Computed values

Q: What does r²SCAN give for a N atom occupying an O lattice site (site 4 of 4) in Gd1 In1 O3 in #185 (substitution level 1/18)?
A: The net spin magnetization integrated over the cell is 43 Bohr magnetons and the maximum local spin moment is 6.938 Bohr magnetons.

Task: estimate the optB88-vdW result for Sn1 Zr2(101) surface in #140 (slab thickness = 6.6 Å) (remark: doubtful: it includes the strain energy of another functional's geometry).
Answer: surface energy per unit area 1.6 J m⁻²

Task: estimate the r²SCAN result for a Pd atom occupying a Rh lattice site in Al4 Eu1 Rh1 Si2 in #123 (substitution level 1/4).
Answer: mean density of states in a window of roughly ±0.4 eV centred on EF 0.402 states/eV per atom, spin polarization around the Fermi energy 43.83 %, net spin magnetization integrated over the cell 27.52 Bohr magnetons and maximum local spin moment 6.832 Bohr magnetons

Q: What does mTASK give for Fe1 Ni2 Pt1 in #119?
A: The mean density of states in a window of roughly ±0.2 eV centred on EF is 0.756 states/eV per atom, the average Fermi velocity is 3.047 10⁵ m/s, the spin polarization around the Fermi energy is -70.46 % and the maximum local spin moment is 3.450 Bohr magnetons.

Q: What does HSE06 give for a Li atom occupying a Ni lattice site (next to 4 Cu, 1 Sb and 3 Sn) in Cu3 Ni6 Sb1 Sn2 in #164 (substitution level 1/24)?
A: The substitutional energy is -0.3 eV.

Task: estimate the r²SCAN result for Cr1 F6 Mg1 Rb1(11-20) surface in #149 (slab thickness = 7.8 Å).
Answer: ionisation energy 6.7 eV

Q: What does PET-OMat-S (machine-learned potential) give for a neutral Pd self-interstitial in Er1 Pd3 S4 in #223 (32-atom simulation cell, with respect to the elemental phases)?
A: The defect formation energy is 1.5 eV.

Task: estimate the HSE06 result for a Nb atom occupying a Mo lattice site (site 2 of 3) in C2 Ga2 Mo3 Ti1 in #156 (substitution level 1/12).
Answer: substitutional energy -1.0 eV

Task: estimate the GGA-PBEsol result for Ac1 Bi1 Cs2 Te4 in #10.
Answer: heat of formation -1.0 eV per atom

Task: estimate the LDA result for a Ti atom occupying an Al lattice site in Al1 Co2 Si2 in #164 (substitution level 1/6).
Answer: mean density of states in a window of roughly ±0.4 eV centred on EF 0.324 states/eV per atom

Task: estimate the GGA-PBEsol result for Ge1 O4 Sc4 Sn1 in #65.
Answer: mean density of states in a window of roughly ±0.4 eV centred on EF 0.199 states/eV per atom

Task: estimate the MS-PBEl result for neutral antisite vanadium on the Ru sublattice in Pd1 Ru1 V6 in #200 (32-atom simulation cell, with respect to the elemental phases) (remark: doubtful: it includes the strain energy of another functional's geometry).
Answer: defect formation energy 1.1 eV

Experimentally, MnPd2Sn (Fm-3m) has an ordered moment of 4.23 μB (for Mn, magnetic and neutron diffraction study).
Q: What does GGA-PBEsol give for L21 MnPd2Sn?
A: The mean density of states in a window of roughly ±0.4 eV centred on EF is 0.479 states/eV per atom, the spin polarization around the Fermi energy is -21.21 % and the maximum local spin moment is 3.950 Bohr magnetons.

Q: What does GGA-PBEsol give for a neutral Sc vacancy (site 1 of 3) in Sc5Au4In in P4/mmm (40-atom cell, from the pure elements)?
A: The defect formation energy is 2.4 eV.

Q: What does r²SCAN give for Au1 Mg4 Zn3(10-10) surface in #166 (slab thickness = 6.6 Å)?
A: The surface energy per unit area is 1.0 J m⁻².

Task: estimate the mBEEF result for a Si atom occupying an Al lattice site (13-fold site) in Al16 Pt7 Ti6 in #225 (substitution level 1/16).
Answer: mean density of states in a window of roughly ±0.4 eV centred on EF 0.296 states/eV per atom

Q: What does GGA-PBEsol give for Ca2 O6 Pb1 Sn1(010) surface in #14 (slab thickness = 8.7 Å)?
A: The ionisation energy is 6.2 eV.

Task: estimate the vdW-DF-C09 result for a film with its surfaces parallel to the (100) planes of Pd2 Pt2 Sn1 (thickness ≈ 9 Å, indexed as {100} in the underlying tetragonal cell, Ni substituted for the outermost Pd).
Answer: mean density of states in a window of roughly ±0.2 eV centred on EF 0.968 states/eV per atom, spin polarization around the Fermi energy -31.59 % and maximum local spin moment 0.500 Bohr magnetons

Task: estimate the GGA-PBEsol result for a neutral Ge-on-Si antisite (site 5 of 7) in GeSi7C7Sn in Cm (48-atom cell).
Answer: mean density of states in a window of roughly ±0.4 eV centred on EF 0.082 states/eV per atom

Task: estimate the optB88-vdW result for Pb substituting for Sn in TiSnTaSe6 in P3m1 (1 in 4).
Answer: mean density of states in a window of roughly ±0.4 eV centred on EF 0.416 states/eV per atom

Q: What does PET-OMat-S (machine-learned potential) give for In4 Mg1 Mn1 S8 in #160?
A: The Voigt–Reuss–Hill shear modulus is 22.38 GPa, the E_Hill is 60.03 GPa, the elastic tensor component C11 is 106.9 GPa, the elastic tensor component C12 is 48.60 GPa, the elastic tensor component C13 is 39.44 GPa and the elastic tensor component C33 is 100.4 GPa.

Q: What does r2SCAN+SOC give for LaPdAuAg in R3m (remark: doubtful: it includes the strain energy of another functional's geometry)?
A: The heat of formation is -0.6 eV per atom.

Task: estimate the r2SCAN+SOC result for Mg2La3Au3Sn in Amm2.
Answer: mean density of states in a window of roughly ±0.2 eV centred on EF 0.560 states/eV per atom

Task: estimate the r²SCAN result for a P atom occupying an O lattice site (site 1 of 2) in Hf1 Mg1 O6 Y2 in #146 (substitution level 1/24).
Answer: substitutional energy 8.0 eV